Calculated properties

Formula	Space group	Case	Theory	Remark	Result	experiment
Cs2TiF6	P-3m1	-	DFT-HSE06	-	computed widest band gap in the vicinity of the Fermi level 7.170 eV; computed E_LUMO − E_HOMO 7.170 eV	-
Sb4S3Se3	Pm	Cl substitutional on S (ClS) (site 5 of 6), 1 in 12	PBE+D3(BJ)	-	computed widest band gap in the vicinity of the Fermi level 0.845 eV; computed E_LUMO − E_HOMO 0.000 eV	Sb4S3Se3 (alloy, Pnma): band gap 1.33 eV (nanostructure, optical absorption)
Zn2GeSiN4	Pc	neutral Ge-on-Zn antisite defect (GeZn) (site 1 of 2), 32-atom cell	DFT-PBE	-	computed widest band gap in the vicinity of the Fermi level 1.532 eV; computed E_LUMO − E_HOMO 1.061 eV	-
Sb2STe2	R3m	-	PBE+D3(BJ)	-	computed widest band gap in the vicinity of the Fermi level 0.441 eV; computed E_LUMO − E_HOMO 0.441 eV	-
HfZrSi2O8	I-4m2	-	mBJ	-	computed widest band gap in the vicinity of the Fermi level 5.699 eV; computed E_LUMO − E_HOMO 5.699 eV	-
LiSrIn3P4	P-43m	Cd substitutional on In (CdIn), 16.7% Cd	PBE0	doubtful: the k-mesh, or the interpolation on it, may be too coarse	computed widest band gap in the vicinity of the Fermi level 0.893 eV	-
BaLaGaO4	P212121	Cd substitutional on Ga (CdGa), 1 in 4	HSE06@PBE	-	computed widest band gap in the vicinity of the Fermi level 3.767 eV; computed E_LUMO − E_HOMO 0.853 eV; total spin magnetic moment of the cell 1 Bohr magnetons; maximum site-projected spin moment 0.159 Bohr magnetons	-
AgHF2	R-3m	Cl substitutional on F (ClF), 1 in 16	RPBE	-	computed widest band gap in the vicinity of the Fermi level 1.875 eV; computed E_LUMO − E_HOMO 1.875 eV	-
cubic GaP	-	neutral P monovacancy (VP), 32-atom cell	DFT-PBEsol	-	computed widest band gap in the vicinity of the Fermi level 0.862 eV; computed E_LUMO − E_HOMO 0.000 eV	undoped GaP (F-43m): band gap 2.24 eV (300 K)
MgO	Fm-3m	N substituting for O, 1 in 27	DFT-PBE	-	computed widest band gap in the vicinity of the Fermi level 3.690 eV; computed E_LUMO − E_HOMO 0.000 eV	undoped MgO (Fm-3m): band gap 7.8 eV
Lu4Sb3P	Pm-3m	Hf substitutional on Lu (HfLu) (next to 6 Sb), 1 in 16	DFT-r2SCAN	doubtful: the k-points may have missed a band edge, or a crossing of bands	computed widest band gap in the vicinity of the Fermi level 0.226 eV; computed E_LUMO − E_HOMO 0.000 eV	-
CdZnTe2	R3m	Ag substituting for Zn, 1 in 7	DFT-PBE	-	computed widest band gap in the vicinity of the Fermi level 0.690 eV; computed E_LUMO − E_HOMO 0.000 eV	-
cubic InN	-	Pb substitutional on In (PbIn), 1 in 16	DFT-r2SCAN	-	computed widest band gap in the vicinity of the Fermi level 0.352 eV; computed E_LUMO − E_HOMO 0.000 eV	undoped InN (zincblende, F-43m): band gap 0.61 eV (direct)
calcite-type FeBO3	-	-	DFT-PBEsol	-	computed widest band gap in the vicinity of the Fermi level 0.682 eV; computed E_LUMO − E_HOMO 0.682 eV	-
LaBiGa2O6	R3	neutral Ga vacancy (site 1 of 2), 30-atom cell	DFT-PBE	doubtful: the moment doesn't fit the electron count, so bands are partly filled on this k-mesh	computed widest band gap in the vicinity of the Fermi level 2.741 eV; computed E_LUMO − E_HOMO 0.000 eV	-
TaNbO5	P2/m	As substitutional on O (AsO) (site 5 of 6), 5% As	DFT-r2SCAN	doubtful	computed widest band gap in the vicinity of the Fermi level 1.148 eV	-
HfTi3O8	C222	neutral Ti vacancy (site 2 of 2), 36-atom cell	HSE03	-	computed widest band gap in the vicinity of the Fermi level 2.059 eV; computed E_LUMO − E_HOMO 1.352 eV; total spin magnetic moment of the cell 2 Bohr magnetons; maximum site-projected spin moment 0.808 Bohr magnetons	-
tetragonal perovskite BaTiO3	-	-	HSEsol	-	computed widest band gap in the vicinity of the Fermi level 3.239 eV; computed E_LUMO − E_HOMO 3.239 eV	band gap 3.3 eV (perovskite, approximate)
theta-Al2O3	C2/m	neutral Al vacancy (6-fold site), 30-atom cell	SCAN	-	computed widest band gap in the vicinity of the Fermi level 5.069 eV; computed E_LUMO − E_HOMO 0.085 eV	undoped Al2O3 (θ, C2/m): band gap 7.4 eV
Sr2NCl	R-3m	under +1% of biaxial strain in the (0001) plane	r2SCAN+D3(BJ)	-	computed widest band gap in the vicinity of the Fermi level 2.159 eV; computed E_LUMO − E_HOMO 2.159 eV	-
GeBi2Te4	R-3m	I substituting for Te (3-fold site), 1 in 16	DFT (LDA)	-	computed widest band gap in the vicinity of the Fermi level 0.568 eV; computed E_LUMO − E_HOMO 0.000 eV	undoped GeBi2Te4 (R-3m): band gap 0.18 eV
BiSbSeTe2	P1	neutral Te monovacancy (VTe) (site 4 of 4), 30-atom cell	DFT-HSE06	-	computed widest band gap in the vicinity of the Fermi level 0.503 eV; computed E_LUMO − E_HOMO 0.503 eV	-
diamond (C)	-	neutral vacancy (VC), 54-atom cell	PW91	-	computed widest band gap in the vicinity of the Fermi level 2.126 eV; computed E_LUMO − E_HOMO 0.000 eV	undoped C (diamond, Fd-3m): band gap 5.5 eV (300 K)
Ga2SeS	P3m1	-	PBE+D4	-	computed widest band gap in the vicinity of the Fermi level 1.105 eV; computed E_LUMO − E_HOMO 1.105 eV	-
zincblende GaN	F-43m	Se substitutional on N (SeN), 1 in 16	DFT-PBE	-	computed widest band gap in the vicinity of the Fermi level 1.083 eV; computed E_LUMO − E_HOMO 0.000 eV	undoped GaN (cubic, F-43m): band gap 3.3 eV
Mg5Zn3O8	P-1	-	DFT-PBE	-	computed widest band gap in the vicinity of the Fermi level 2.313 eV; computed E_LUMO − E_HOMO 2.313 eV	-
beta-NaFeO2-type MgSiN2	-	neutral N monovacancy (VN) (site 2 of 2), 32-atom cell	HSE06@PBE	-	computed widest band gap in the vicinity of the Fermi level 2.119 eV; computed E_LUMO − E_HOMO 1.190 eV; total spin magnetic moment of the cell 1 Bohr magnetons; maximum site-projected spin moment 0.141 Bohr magnetons	undoped MgSiN2 (wurtzite-type superstructure, orthorhombic, Pna21): band gap 5.6 eV (powder, X-ray absorption and emission spectroscopy)
MgZnO2	R-3m	N substitutional on O (NO), 1 in 14	DFT-PBEsol	-	computed widest band gap in the vicinity of the Fermi level 2.137 eV; computed E_LUMO − E_HOMO 0.000 eV	Mg0.5Zn0.5O (alloy): band gap 4.5 eV (film, metastable solid solution)
AlSb	F-43m	Te substitutional on Sb (TeSb), 25% Te	DFT-r2SCAN	-	computed widest band gap in the vicinity of the Fermi level 1.268 eV; computed E_LUMO − E_HOMO 0.000 eV	undoped AlSb (F-43m): band gap 1.62 eV (300 K)
Mg2SiO4	I41/amd	Al substitutional on Si (AlSi), 1 in 4	DFT-PBEsol	-	computed widest band gap in the vicinity of the Fermi level 4.773 eV; computed E_LUMO − E_HOMO 0.000 eV	undoped Mg2SiO4 (forsterite, Pnma): band gap 7.8 eV
LiP5	Pna21	-	DFT-HSE06	-	computed widest band gap in the vicinity of the Fermi level 2.045 eV; computed E_LUMO − E_HOMO 2.045 eV	-
Na2SiO3	Cmc21	Zn substitutional on Na (ZnNa), 12.5% Zn	HSEsol	-	computed widest band gap in the vicinity of the Fermi level 4.226 eV; computed E_LUMO − E_HOMO 0.000 eV	-